{"formula": "Ni2B", "sg": "I4/mcm", "expt.": "volume = 8.82 Å³/atom (diffraction)", "xc": "DFT (PBE)", "atomic volume [Å^3/atom]": 8.8}
{"formula": "Al2 O6 Sr1 Zr1", "sg": "I-42m", "xc": "PBE0@PBE", "calculated direct band gap [eV]": 5.432}
{"formula": "NaTl", "sg": "Cmmm", "xc": "PBE+D3", "remark": "doubtful: it includes the strain energy of another functional's geometry", "E − E(Fd-3m ordering) [meV per atom]": 46.92}
{"formula": "Hg1 Mg1 S2", "sg": "R3m", "case": "+3% biaxial strain in the (0001) plane, other dimensions held", "xc": "PET-MAD-S 1.6 (machine-learned potential)", "lowest ω_opt(Γ) (< 0 if imaginary) [cm⁻¹]": 50.13}
{"formula": "Cd1 Mg1 O3 Zn1", "sg": "P-3m1", "xc": "SevenNet-l3i5 (machine-learned potential)", "atomic volume [Å^3/atom]": 11.1}
{"formula": "Cd2 Hg2 Se3 Te1", "sg": "Pm", "xc": "MACE-MPA-0 (machine-learned potential)", "G_VRH [GPa]": 12.92, "VRH Young's modulus [GPa]": 34.77}
{"formula": "Ca1 S1", "sg": "Fm-3m", "case": "on the lattice of CaSe", "expt.": "unstrained Ca1 S1 (NaCl structure, Fm-3m): smallest direct gap = 5.34 eV (2 K, at X)", "xc": "r²SCANh+D4+SOC", "calculated direct band gap [eV]": 4.431}
{"formula": "Cr2Cl3I3", "sg": "Amm2", "xc": "DFT (PBE)", "remark": "doubtful", "electron band mass [m_0]": 1.50}